Formula & Symmetry & System & Method & Volume [Å³ per atom] & measured \\
\hline
Ir4SrY & F-43m, #216 & - & PBEsol & 18.0 & - \\
Ag2F5Sc & Immm, #71 & at 6 GPa & r2SCAN & 13.2 & - \\
AuCuMg4 & I422, #97 & - & PET-MAD-S 1.6 (machine-learned potential) & 19.0 & - \\
In2N4ScY & P4mm, #99 & +2% biaxial strain in the (001) plane & HSE06 & 13.1 & - \\
barium monoxide (BaO) & P6_3/mmc, #194 & started as wurtzite & BLYP & 26.4 & - \\
Al4As4InP & R3m, #160 & - & AM05 & 23.5 & - \\
Ag5Cu3 & P4/mmm, #123 & +0.75% uniaxial strain along [110] & PBEsol & 14.7 & - \\
Pt2Se3Te & P3m1, #156 & - & optB88-vdW & 23.1 & - \\
TaRuN2 & P321 & - & r2SCAN+SOC & 11.1 & - \\
lithium indium sulfide (LiInS2) & R-3m, #166 & - & PBEsol & 18.3 & LiInS2 (Pna21): volume = 22.43 Å³/atom (diffraction) \\
ZrNi2Al & Fm-3m & - & r2SCAN & 14.1 & - \\
rutile iridium dioxide & - & +1% uniaxial strain along [100] & PET-OMAD-S (machine-learned potential) & 10.5 & unstrained IrO2 (P42/mnm): volume = 10.68 Å³/atom (diffraction) \\